Crystal, Space group, System, Functional, Remark, Result, lab value
C54 TiGe2, -, -, DFT-r2SCAN, -, volume per atom 15.8 Å^3/atom, volume 15.97 Å³/atom (diffraction)
PbSnTe2, "P4/nmm, tetragonal", "neutral Pb monovacancy (V(Pb)), 32-atom cell, μ_i = μ_i(pure element)", DFT-PBE, doubtful: it includes the strain energy of another functional's geometry, defect formation energy 1.13 eV, -
Y2S3, "Pbcn, orthorhombic", -, HSE06@PBE, -, calculated VBM–CBM gap 3.08 eV, "Y2S3 (monoclinic, P21/m): band gap 2.58 eV"
ZnCo3Si5, "P3m1, trigonal", -, DFT-PBE, -, DOS within ~0.4 eV of E_F 0.490 states/eV per atom, -